Within DFT-r2SCAN, the (011) surface of InB15As8P8 (C2) is found to have a surface energy per unit area of 1.37 J m⁻².
Al4Bi3As (I-42m) was studied in r²SCAN+rVV10, where its volumetric mass density equals 5.74 g cm⁻³, its energy above the convex hull of competing phases equals 45 meV/atom and its cohesive energy equals 3.32 eV/atom.
MgSeO4 (Cmcm) was studied in r²SCAN+U+rVV10, where its computed minimum direct energy gap equals 4.13 eV.
Within DFT-r2SCAN, hexagonal BaMg2Au3(11-20) surface (P6/mmm) (remark: perhaps lowered by a distortion) is found to have a surface energy per unit area of 0.64 J m⁻².
tetragonal Ba2CuIrO6(123) surface (I4/m) was studied in DFT-r2SCAN (remark: may be polar), where its surface energy per unit area equals 0.89 J m⁻².
monoclinic NaH2AsO4·H2O (P2_1/m) was studied in r²SCAN+rVV10, where its heat of formation equals -1.36 eV/atom.
orthorhombic Cs2MnS2 (Ibam) was studied in DFT-r2SCAN, where its volume per atom equals 32.9 Å^3/atom. Experiment gives it a volume of 33.54 Å³/atom (diffraction).
Within DFT-HSE06, ScInSe2 (R-3m) is found to have a heat of formation of -1.33 eV/atom.
thortveitite-type indium pyrosilicate was studied in py-sc-fermi, on r²SCAN's energies with HSE06's band edges, where its common logarithm of the number of conduction electrons per cubic centimetre at 300 K equals 17.2, its depth of E_F below the CBM at 300 K equals 0.09 eV and its common logarithm of the dissolved donor density N_D in atoms per cubic centimetre equals 17.5.
Within DFT-r2SCAN, a neutral Nb vacancy in TaNbO4 (I41/a) is found to have a ΔM_tot per vacancy of 0.00 μ_B.
Within DFT-HSE06, warwickite-type MgGaO(BO3) is found to have a computed electronic band gap of 5.30 eV.
Within DFT-r2SCAN, tetragonal VW2O6 (P4_2/mnm) is found to have a largest atom-resolved magnetic moment of 1.51 μ_B, a magnetisation μ_0M of 0.00 T, a Fermi-level spin polarization magnitude of 0.00 % and a ferromagnetic stabilization energy relative to the lowest competing magnetic order of -32 meV per magnetic atom.
tetragonal YNbSi (P4/nmm) was studied in r²SCAN+rVV10, where its G-modulus equals 55 GPa and its E equals 141 GPa.
orthorhombic MgBe2Se3 (Cmc2_1) was studied in DFT-HSE06, where its computed minimum direct energy gap equals 4.48 eV and its computed SOC-corrected band gap equals 4.23 eV.
Within DFT-r2SCAN, Ti2GeSi3 (C2221) is found to have a heat of formation of -0.47 eV/atom.
Within r²SCAN+rVV10, γ-In2S3 (P-3m1) is found to have an E_exfol of 17.2 meV Å⁻².
Within DFT-r2SCAN, Mg2Ag6In (P42/mnm) is found to have an average vacancy-set energy of 0.66 eV.
monoclinic Cu2ZnSnTe3Se (Cm) was studied in DFT-HSE06, where its computed minimum direct energy gap equals 0.50 eV and its computed SOC-corrected band gap equals 0.23 eV.
monoclinic indium orthovanadate (C2/m) was studied in DFT-HSE06, where its volume per atom equals 13.8 Å^3/atom. In experiments on InVO4 (Cmcm), the volume is 13.53 Å³/atom (diffraction).
Within r²SCAN+rVV10, orthorhombic VCoP (Pnma) is found to have a largest atom-resolved magnetic moment of 1.19 μ_B, a magnetisation μ_0M of 0.00 T, a Fermi-level spin polarization magnitude of 0.00 % and a ferromagnetic stabilization energy relative to the lowest competing magnetic order of -29 meV per magnetic atom.
Within DFT-r2SCAN, the (10-1) surface of Sr2ReN3 (C2/c) is found to have a surface energy per unit area of 0.66 J m⁻².
monoclinic LaAg40Sb7S32 (Cm) was studied in r²SCANh, where its magnetization M equals 0.00 Bohr magnetons per atom.
Within DFT-r2SCAN, triclinic CuAl7Ti8N16(10-3) surface (P-1) is found to have a surface energy per unit area of 1.39 J m⁻².
rhombohedral TiV3O6 (R3) was studied in DFT-r2SCAN, where its G-modulus equals 99 GPa and its E equals 258 GPa.
Within DFT-HSE06, NdMoBO6 (P21/c) (remark: 4f levels left out) is found to have a computed electronic band gap of 5.04 eV.
monoclinic Mn5Al(110) surface (P2/m) was studied in DFT-r2SCAN, where its surface energy per unit area equals 1.75 J m⁻².
Within r²SCAN+rVV10, orthorhombic Y2HgTe (Cmcm) is found to have a magnetization M of 0.00 Bohr magnetons per atom.
Within r²SCAN+rVV10, orthorhombic indium(II) selenide (InSe) (Pnnm) is found to have a G-modulus of 20 GPa and an E of 50 GPa.
Within r²SCANh, Zn8PbGe3Si4P16 (I-4) is found to have a computed SOC-corrected band gap of 1.64 eV, a volumetric mass density of 4.08 g cm⁻³ and an energy above the convex hull of competing phases of 30 meV/atom.
cubic Tm3Ag3Sb4 (I-43d) was studied in DFT-r2SCAN (remark: 4f moments left out), where its magnetization M equals 0.00 Bohr magnetons per atom.
tetragonal Na2BaSnS4 (I-42m) was studied in DFT-HSE06, where its magnetization M equals 0.00 Bohr magnetons per atom.
Within DFT-r2SCAN, monoclinic Mg3Al14O24(010) surface (Cm) is found to have a surface energy per unit area of 1.95 J m⁻².